{"compound": "ice VIII (dihydrogen monoxide)", "space_group": "I41/amd", "system": "+0.5% biaxial strain parallel to (001)", "method": "DFT (LDA)", "calculated electronic band gap [eV]": 5.08, "experiment": "unstrained H2O (ice, P63/mmc): optical gap = 7.4 eV (ultraviolet absorption edge)"}
{"compound": "moly disulfide", "system": "free-standing 2D crystal, +1.6% in-plane biaxial strain", "method": "revPBE", "VBM depth below vacuum [eV]": 5.78}
{"compound": "monoclinic ordered Cd0.25Mg0.5Zn0.25O", "space_group": "Pm", "method": "DFT-PBEsol", "hole effective mass m_h* harmonically averaged over directions [m_e]": 1.027}
{"compound": "cubic potassium hexabromoselenate(IV)", "space_group": "Fm-3m", "system": "ε_[110] = -0.5%, uniaxial", "method": "DFT (LDA)", "remark": "doubtful", "CBM effective mass [m_e]": 0.26}
{"compound": "hexagonal NbSSe", "space_group": "P-6m2", "system": "P-6m2 ordering, 5% unlike pairs", "method": "PET-OMat-S (machine-learned potential)", "remark": "doubtful: it includes the strain energy of another functional's geometry", "formation energy from the elements [eV atom⁻¹]": -0.90}
{"compound": "tetragonal BaPd2Bi2", "space_group": "P4/mmm", "method": "vdW-DF-C09", "remark": "without LO-TO splitting", "top zone-centre optical mode [cm⁻¹]": 172}
{"compound": "cubic LiCo3C", "space_group": "Pm-3m", "system": "FM ordering", "method": "DFT-PBEsol", "near-Fermi-level density of states (DOS, window half-width ≈ 0.2 eV) [states/eV per atom]": 0.995, "near-E_F spin polarization [%]": -79.88, "largest local magnetic moment (spin contribution) [Bohr magnetons]": 0.702}
{"compound": "monoclinic Tl2ZnTiS4", "space_group": "C2/m", "system": "+4.5% shear deformation between [100] and [010]", "method": "DFT-PBE", "remark": "doubtful", "CBM effective mass [m_e]": 0.58}
{"compound": "orthorhombic ordered ZrS1.5Te0.5", "space_group": "Pmn21", "system": "-3% biaxial strain parallel to (010)", "method": "DFT (LDA)", "energy relative to the unstrained structure [meV/atom]": 21.32, "average in-plane stress (σ_xx + σ_yy)/2 (tensile > 0) [GPa]": -4.984}
{"compound": "rhombohedral ZrSn3Se8", "space_group": "R-3m", "method": "PET-OMAD-S (machine-learned potential)", "elastic stiffness c44 [GPa]": 19.40}
{"compound": "Cd2Al3GaS8", "space_group": "C2", "system": "+4.5% biaxial strain in the (010) plane", "method": "PET-OMAD-S (machine-learned potential)", "energy relative to the unstrained structure [meV/atom]": 11.38, "average in-plane stress (σ_xx + σ_yy)/2 (tensile > 0) [GPa]": 1.736}
{"compound": "Co4SO7", "space_group": "I-4m2", "method": "PBE+U", "net spin moment [Bohr magnetons per atom]": 0.00}
{"compound": "2H-aluminium nitride", "system": "ε_[11-20] = +1.6%, uniaxial", "method": "MEAM (force field)", "energy relative to the unstrained structure [meV/atom]": 1.199, "uniaxial stress (+ tensile, − compressive) [GPa]": 1.838}
{"compound": "trigonal Hg3SeTe2", "space_group": "P3m1", "method": "r2SCAN+D3(BJ)", "formation energy from the elements [eV atom⁻¹]": -0.18}
{"compound": "orthorhombic Ti2TaWAl8", "space_group": "Imm2", "method": "DFT-PBEsol", "first-shell Ta bond distance (max.) [Å]": 3.085}
{"compound": "monoclinic ordered MgGe0.5Si0.5O3", "space_group": "Cc", "system": "+1.2% biaxial strain parallel to (010)", "method": "SevenNet-0 (machine-learned potential)", "cell volume per atom [Å³/atom]": 11.1}
{"compound": "rhombohedral HfZr2V2N5", "space_group": "R-3m", "system": "+4.5% biaxial strain parallel to (11-20)", "method": "DFT-PBEsol", "calculated electronic band gap [eV]": 0.00}
{"compound": "trigonal TiPI", "space_group": "P3m1", "method": "r2SCAN+rVV10", "formation energy from the elements [eV atom⁻¹]": -0.84}
{"compound": "orthorhombic ZrNb3O8", "space_group": "Pmm2", "method": "DFT-PBEsol", "remark": "doubtful: it includes the strain energy of another functional's geometry", "formation energy from the elements [eV atom⁻¹]": -2.68}
{"compound": "PbGe3Se4", "space_group": "Pm", "method": "HSE06@PBE", "calculated smallest direct gap [eV]": 1.396}
{"compound": "orthorhombic MnFePtNi", "space_group": "Pmmm", "method": "DFT-PBEsol", "remark": "not the ground state", "cell volume per atom [Å³/atom]": 12.1}
{"compound": "stannous selenide", "system": "free-standing 2D crystal, +1.5% in-plane biaxial strain", "method": "DFT (LDA)", "E_vac − E_CBM [eV]": 3.83}
{"compound": "InGaS2", "space_group": "P-6m2", "method": "r2SCAN+D4", "remark": "doubtful: it includes the strain energy of another functional's geometry", "formation energy from the elements [eV atom⁻¹]": -0.75}
{"compound": "orthorhombic OsPAs", "space_group": "Pmn21", "method": "DFT-PBE", "a [Å]": 2.997, "b lattice parameter [Å]": 5.313, "c lattice constant [Å]": 6.093, "volumetric mass density [g/cm^3]": 10.14, "average distance from each atom to its closest neighbor [Å]": 2.363, "shortest Os–neighbor distance in the first coordination shell [Å]": 2.347}
{"compound": "hexagonal Hf3V2Al3", "space_group": "P63/mcm", "method": "MACE-MPA-0 (machine-learned potential)", "cell volume per atom [Å³/atom]": 17.4}
{"compound": "EuB4O7", "space_group": "Pmn21", "method": "PBE+U", "cell volume per atom [Å³/atom]": 8.7, "experiment": "volume = 8.41 Å³/atom (diffraction)"}
{"compound": "monoclinic ordered Ga0.5Al0.5P", "space_group": "Cm", "method": "DFT-PBE", "a [Å]": 25.52, "b lattice parameter [Å]": 3.897, "c lattice constant [Å]": 6.738, "volumetric mass density [g/cm^3]": 3.157, "average distance from each atom to its closest neighbor [Å]": 2.382, "β (conventional cell) [deg]": 94.97}
{"compound": "VN", "space_group": "P63mc", "method": "SCAN", "cell volume per atom [Å³/atom]": 10.5, "experiment": "VN (Fm-3m): volume = 8.82 Å³/atom (293 K, diffraction)"}
{"compound": "tetragonal Ba2CuWO6", "space_group": "I4/mmm", "method": "SevenNet-0 (machine-learned potential)", "cell volume per atom [Å³/atom]": 14.1, "experiment": "Ba2CuWO6 (I4/m): volume = 13.37 Å³/atom (diffraction)"}
{"compound": "monoclinic ordered In0.5Ga0.25Al0.25N", "space_group": "Pc", "system": "+0.8% biaxial strain parallel to (001)", "method": "DFT-PBE", "energy relative to the unstrained structure [meV/atom]": 1.750, "average in-plane stress (σ_xx + σ_yy)/2 (tensile > 0) [GPa]": 2.580}
{"compound": "hexagonal Fe2AsBr", "space_group": "P-6m2", "system": "at a pressure of 10 GPa", "method": "DFT-PBEsol", "cell volume per atom [Å³/atom]": 14.4}
{"compound": "BiSbSe2Te", "system": "sheet, -1% biaxial strain in its plane", "method": "DFT-r2SCAN", "E_vac − E_CBM [eV]": 4.58}